Calculated properties

With HSE06 hybrid DFT, we obtain for TiNi4 (space group R-3m) (remark: doubtful: the cell isn't fully relaxed) a mean atomic volume of 12.4 Å³ per atom. Calculations on Au₃Cd (space group I4/mmm) (-1% uniaxial strain along [110]) with DFT-LDA yield a mean atomic volume of 17.1 Å³ per atom. Experimentally, unstrained Au3Cd (P4/mmm) has a volume of 17.46 Å³/atom (diffraction). With PET-MAD-S 1.6 (machine-learned potential), we obtain for Ag2CuAlSe4 (space group I-4) (+2.4% uniaxial strain along [001]) a mean atomic volume of 23.9 Å³ per atom. Calculations on C₁₀H₈Br₂Cl₂N₂Pt (space group P1̄) with rVV10 yield a mean atomic volume of 12.8 Å³ per atom. Measurements on it find a volume of 13.07 Å³/atom (150 K, diffraction). With HSE06 hybrid DFT, we obtain for ErFeC₂ (space group Amm2) (remark: doubtful) a mean atomic volume of 12.3 Å³ per atom. With SevenNet-l3i5 (machine-learned potential), we obtain for CaZrPb₂O₆ (space group F4̄3m) a mean atomic volume of 15.1 Å³ per atom. Calculations on Ru3Ga2B2 (space group Cmmm) with PET-OMAD-S (machine-learned potential) yield a mean atomic volume of 11.2 Å³ per atom. With HSE06 hybrid DFT, we obtain for La₆Sb₃PSe₂ (space group C2/m) a mean atomic volume of 31.3 Å³ per atom. With rev-vdW-DF2, we obtain for ZrAs₂O₆F₂ (space group P3̄m1) (-1.2% uniaxial strain along [0001]) a mean atomic volume of 14.9 Å³ per atom. Calculations on CaLaAgS2Se (space group Cmcm) with r2SCAN meta-GGA yield a mean atomic volume of 25.2 Å³ per atom. With GGA-PBEsol, we obtain for Ga₂SbAs (space group Cm) (Cm order with 54% unlike pairs) a mean atomic volume of 25.5 Å³ per atom. With GGA-PBEsol, we obtain for In₅AlN₃P₃ (space group P3m1) a mean atomic volume of 19.2 Å³ per atom.